cubic CaCd [Pm-3m, #221], same cell size and shape as SrCd; r2SCAN; electron-phonon coupling constant λ 0.530; electrons' mean free path at 300 K 7.150 nm
CrB-type niobium monoboride, [010], [001] shear strain component = +3.38%; PBEsol; electron-phonon coupling constant λ 0.233; electrons' mean free path at 300 K 16.68 nm
rock-salt scandium monosulphide; r2SCAN; electron-phonon coupling constant λ 0.915; electrons' mean free path at 300 K 2.601 nm [measured: electron–phonon coupling constant 0.61 (rocksalt, ceramic, by McMillan's formula, specific heat with McMillan formula)]
hexagonal ZnPt [P-6m2, #187], same cell size and shape as LiPt; r2SCAN (remark: doubtful); electron-phonon coupling constant λ 0.300
fluorite-type PtAl2 [Fm-3m]; PBEsol (remark: doubtful); electron-phonon coupling constant λ 0.404
bcc elemental lithium, pressurized to 1 GPa; PBEsol; electron-phonon coupling constant λ 0.525; electrons' mean free path at 300 K 11.11 nm [measured: Li (phase not stated) at ambient pressure: electron–phonon coupling constant 0.4 (recommended thermodynamic lambda)]
B1 scandium monoarsenide, pressurized to 4 GPa; r2SCAN; electron-phonon coupling constant λ 0.099; electrons' mean free path at 300 K 33.71 nm
CsCl-type MgY; r2SCAN; electron-phonon coupling constant λ 0.387; electrons' mean free path at 300 K 4.063 nm
tetragonal LaRuSi3 [I4mm, #107]; PBEsol (remark: doubtful: the k-mesh, or the interpolation on it, may be too coarse); electron-phonon coupling constant λ 0.434
orthorhombic TaMo [Cmmm, #65], same cell size and shape as WMo; PBEsol; electron-phonon coupling constant λ 0.296; electrons' mean free path at 300 K 15.79 nm
metallic silver (Ag), pressurized to 3 GPa; r2SCAN; electron-phonon coupling constant λ 0.125; electrons' mean free path at 300 K 55.04 nm [measured: Ag (Fm-3m) at ambient pressure: electron–phonon coupling constant 0.1 (point-contact (transport-like) lambda, free-electron model, point-contact spectroscopy)]
rock-salt tantalum(IV) carbide [Fm-3m, #225], pressurized to 8 GPa; r2SCAN; electron-phonon coupling constant λ 0.900; electrons' mean free path at 300 K 4.100 nm [measured: TaC (Fm-3m) at ambient pressure: electron–phonon coupling constant 0.62]